First-principles data

## Fe3Si in I4/mmm
r²SCAN results
average volume per atom: 12 Å3/atom
experiment: Fe3Si (Fm-3m): volume 11.34 Å³/atom (diffraction)

## Ti4Pt2B9 in P3m1, no spin
r²SCAN results
average volume per atom: 9 Å3/atom

## SrCoAl4 in Pmma
r²SCAN results
average volume per atom: 19 Å3/atom

## SrCa3Hf4O12 in Pmc21
r²SCAN results
average volume per atom: 13 Å3/atom

## K8Bi7SbO24 in R3
HSE results
average volume per atom: 17 Å3/atom

## Zr3GaC2Sb in R3m
GGA-PBEsol results
average volume per atom: 17 Å3/atom

## Ba3FeMo2O12 in C2/c
r2SCAN+U results
average volume per atom: 16 Å3/atom

## RbCa2Au4 in Immm
r²SCAN results
average volume per atom: 27 Å3/atom